First-principles data

Formula  Space group  Case  Method  Volume [Å³ per atom]  experimental value
C$_{8}$H$_{21}$NO$_{4}$Te  P$\bar{1}$, No. 2  -  rVV10  8.6  -
HfTa3CN2  Imm2  -  r2SCAN  12.3  -
Mo15Sn2Se19  R-3c  -  HSE06  22.2  -
Pb7Bi2  P-31m  -1.6% biaxial strain in the (0001) plane  HSE06  30.5  -
LiNbRhTl  F$\bar{4}$3m, No. 216  -  BLYP  17.2  -
CdLi$_{2}$O$_{4}$Pb  P2/m, No. 10  -  r2SCAN  11.6  -
Co$_{3}$W  P4/mmm, No. 123  -  PBEsol  11.7  Co3W (P63/mmc): volume = 11.69 Å³/atom (diffraction)
Fe3Al2  Fdd2  -  PET-OMat-S (machine-learned potential)  12.5  -
LaO$_{3}$Y  P$\bar{6}$m2, No. 187  +1.6% biaxial strain in the (0001) plane  r2SCAN  21.2  -
PdPt$_{5}$Ta$_{4}$  P4/mmm, No. 123  +3% uniaxial strain along [100]  r2SCAN  16.2  -
CoGdPbSi$_{2}$  Aem2, No. 39  -  PET-OMat-S (machine-learned potential)  19.5  -
Fe$_{4}$GeP$_{3}$Sr$_{2}$  Amm2, No. 38  -  PET-OMat-S (machine-learned potential)  16.8  -